Computed values

r2SCAN+rVV10 gives AgCu8Mg16In7Se32 in P1 a modulus of rigidity (G) of 16 GPa and a Young's modulus of 43 GPa.
DFT-r2SCAN gives Y2Co2Cu in Immm, No. 71 a modulus of rigidity (G) of 35 GPa and a Young's modulus of 93 GPa.
r2SCAN+rVV10 predicts that NiAs-type titanium arsenide in P63/mmc, No. 194 has a modulus of rigidity (G) of 74 GPa and a Young's modulus of 186 GPa.
r2SCAN+rVV10 gives lanthanum zirconate pyrochlore a modulus of rigidity (G) of 90 GPa and a Young's modulus of 231 GPa. Experimentally, it has a shear modulus of 94.2 GPa (pyrochlore, ceramic, 298 K, fully dense value, ultrasonic pulse-echo) and a Young's modulus of 236.2 GPa (polycrystal, 95.5% dense, pulse-echo).
r2SCAN+rVV10 gives ordered CdTe0.25Se0.75 in Pmm2, No. 25 a modulus of rigidity (G) of 14 GPa and a Young's modulus of 39 GPa.
DFT-r2SCAN gives BaSn2O3 in C2/c, No. 15 a modulus of rigidity (G) of 18 GPa and a Young's modulus of 48 GPa.
r2SCAN+rVV10 predicts that Y12Ni6Pb in Im-3, No. 204 has a modulus of rigidity (G) of 30 GPa and a Young's modulus of 77 GPa.
DFT-r2SCAN gives Nd2SnTe in I41/amd, No. 141 a modulus of rigidity (G) of 33 GPa and a Young's modulus of 82 GPa.
DFT-r2SCAN gives geikielite (magnesium titanate) in R-3, No. 148 a modulus of rigidity (G) of 95 GPa and a Young's modulus of 243 GPa.
r2SCAN+rVV10 predicts that HgAu2GeTe2Se2 in C2, No. 5 has a modulus of rigidity (G) of 11 GPa and a Young's modulus of 29 GPa.
r2SCAN+rVV10 gives AuCu3-type YIn3 in Pm-3m a modulus of rigidity (G) of 30 GPa and a Young's modulus of 78 GPa.
DFT-r2SCAN gives cyanogen (C2N2) in Pbca, No. 61 a modulus of rigidity (G) of 3 GPa and a Young's modulus of 7 GPa.
DFT-r2SCAN gives LaRuSi2 in P21/m, No. 11 a modulus of rigidity (G) of 62 GPa and a Young's modulus of 159 GPa.
DFT-r2SCAN gives MgAlSiN3 in Cc, No. 9 a modulus of rigidity (G) of 116 GPa and a Young's modulus of 290 GPa.
DFT-r2SCAN gives CaWO4 in P2/c a modulus of rigidity (G) of 36 GPa and a Young's modulus of 94 GPa. Experiment gives CaWO4 (I41/a) a Young's modulus of 96 GPa. Experiment gives CaWO4 (tetragonal, I41/a) a shear modulus of 37.23 GPa (293 K, Hill average of single-crystal elastic constants).
DFT-r2SCAN gives YPt2Si in Pnma, No. 62 a modulus of rigidity (G) of 55 GPa and a Young's modulus of 147 GPa.
r2SCAN+U+rVV10 predicts that Ca2TaMoO6 in P21/c has a modulus of rigidity (G) of 90 GPa and a Young's modulus of 230 GPa.
r2SCAN+rVV10 gives LaAg4Cd8 in I4/mmm, No. 139 a modulus of rigidity (G) of 23 GPa and a Young's modulus of 62 GPa.
r2SCAN+rVV10 gives cubic perovskite barium titanate a modulus of rigidity (G) of 122 GPa and a Young's modulus of 301 GPa. Experiment gives BaTiO3 (Pm-3m) a Young's modulus of 120 GPa (cubic, ceramic, above Tc). Experiment gives BaTiO3 (tetragonal, P4mm) a shear modulus of 67 GPa (polycrystal, 293 K, isotropic average from single-crystal data).
DFT-r2SCAN predicts that Ti2Zn2Al in I4/mmm, No. 139 has a modulus of rigidity (G) of 64 GPa and a Young's modulus of 162 GPa.
DFT-r2SCAN predicts that Sc2W3Si4 in Pnma, No. 62 has a modulus of rigidity (G) of 111 GPa and a Young's modulus of 280 GPa.
DFT-r2SCAN predicts that LaMo2SbO9 in C2/c, No. 15 has a modulus of rigidity (G) of 20 GPa and a Young's modulus of 53 GPa.
DFT-r2SCAN gives CaYO(BO3) in Pnma, No. 62 a modulus of rigidity (G) of 50 GPa and a Young's modulus of 129 GPa.
r2SCAN+rVV10 gives pyrochlore yttrium zirconate a modulus of rigidity (G) of 98 GPa and a Young's modulus of 248 GPa.
DFT-r2SCAN gives TiRh2Cu in P4/mmm, No. 123 a modulus of rigidity (G) of 69 GPa and a Young's modulus of 187 GPa.
r2SCAN+rVV10 gives 2-manganese tetraphosphide a modulus of rigidity (G) of 127 GPa and a Young's modulus of 296 GPa.
DFT-r2SCAN gives CaMo16O44 in R-3, No. 148 a modulus of rigidity (G) of 30 GPa and a Young's modulus of 73 GPa.
r2SCAN+rVV10 predicts that K2Dy4Cu4S9 in C2/m, No. 12 has a modulus of rigidity (G) of 38 GPa and a Young's modulus of 95 GPa.
DFT-r2SCAN predicts that Ca7Al3N2 in Cmmm, No. 65 has a modulus of rigidity (G) of 37 GPa and a Young's modulus of 88 GPa.
r2SCAN+rVV10 gives Hf4PbC3 in P63/mmc, No. 194 a modulus of rigidity (G) of 124 GPa and a Young's modulus of 302 GPa.
r2SCAN+rVV10 predicts that Ca2SnS4 in Pnma, No. 62 has a modulus of rigidity (G) of 19 GPa and a Young's modulus of 49 GPa.
r2SCAN+rVV10 predicts that ScCuGe in P-62m has a modulus of rigidity (G) of 78 GPa and a Young's modulus of 191 GPa.